crystal & space group & system & theory & result & experiment \\
\hline
Be1 Br1 Cl1 & Ima2, #46 & - & PET-OMat-S+D3(BJ) (machine-learned potential) & cell volume per atom 24.3 Å³ per atom & - \\
Re1 Se1 Te1 & - & nanosheet & GGA-PBE & calculated bandgap energy 0.00 eV & - \\
zinc-blende cadmium sulphide & F$\bar{4}$3m, #216 & - & GGA-PBEsol & D$_{calc}$ 4.831 g/cc; mean nearest-neighbour distance 2.527 Å; lattice parameter a 5.835 Å; average distance from the S site to its 4 nearest neighbors 2.527 Å & density = 4.82 g/cm³ (cubic), a = 5.83 Å (zincblende, 300 K) \\
ordered Co$_{2}$Si$_{0.25}$Ge$_{0.75}$ & P$\bar{6}$m2, #187 & under an applied pressure of 7.5 GPa & WC & density of states N(E) averaged over approximately E$_{F}$ ± 0.4 eV 1.195 states/eV per atom & - \\
α-tungsten disilicide & - & -3.6% [001] uniaxial strain & GGA-PBE & lattice parameter a 3.249 Å; c-axis length 7.581 Å; D$_{calc}$ 9.963 g/cc; mean nearest-neighbour distance 2.520 Å; shortest W–X distance (X in the first shell) 2.534 Å; largest W–ligand distance in the first coordination shell 2.618 Å & unstrained WSi2 (C11b, I4/mmm): a = 3.2, c = 7.81 Å; unstrained WSi2 (tetragonal, I4/mmm): density = 9.87 g/cm³ (theoretical density) \\
Al1 N3 Sc1 Y1 & Imm2, #44 & under an applied pressure of 8 GPa & GGA-PBE & cell volume per atom 11.3 Å³ per atom & - \\
O5 Sn1 W1 & Pmn2$_{1}$, #31 & - & GGA-PBE & calculated bandgap energy 0.78 eV & - \\
cubic BaFeO$_{3}$ & Pm$\bar{3}$m, #221 & -1% (001) biaxial strain & GGA-PBE & magnetic moment per atom 0.70 Bohr magnetons per atom & unstrained BaFeO3 (cubic perovskite, Pm-3m): saturation moment per atom = 0.7 μB (powder, in a saturating field, magnetisation) \\
TaWC & P3m1 & - & PET-OMat-S (machine-learned potential) & formation energy -0.36 eV atom⁻¹ & - \\
Co1 Cu3 Mn1 Pd3 & Pmm2, #25 & - & SevenNet-l3i5 (machine-learned potential) & bulk modulus K 139 GPa & - \\
Al5 W1 & P6$_{3}$22, #182 & - & LDA & density of states N(E) averaged over approximately E$_{F}$ ± 0.4 eV 0.174 states/eV per atom & - \\
Au1 In2 & Fm$\bar{3}$m, #225 & - & CHGNet 0.3.0 (machine-learned potential) & Hill-averaged shear modulus G$_{H}$ 3.03 GPa; Young's modulus E in the Hill approximation 8.88 GPa; elastic modulus C$_{11}$ 45.90 GPa; elastic modulus C$_{12}$ 38.33 GPa; elastic modulus C$_{44}$ 2.61 GPa; Poisson's ratio (Hill) 0.464 & - \\
NiAs-type manganese selenide & P6$_{3}$/mmc, #194 & - & PET-OMat-S (machine-learned potential) & softest optical mode frequency at q = 0 (negative if unstable) 127.5 cm⁻¹ & - \\
PdAuAgIn & F-43m & +0.75% biaxial strain in the (111) plane & LDA & cell volume per atom 16.7 Å³ per atom & - \\
O9 Pb3 Ti2 Zr1 & Pmm2, #25 & -4.5% (010) biaxial strain & revPBE & calculated E$_{g}$^dir 2.271 eV & - \\
cubic scandium nitride & - & - & GGA-PBE & longitudinal sound speed in the polycrystalline material 9.773 km/s; S-wave velocity of the polycrystalline material 6.042 km/s; Debye temperature (elastic) 878.2 K & Debye temperature = 721 K \\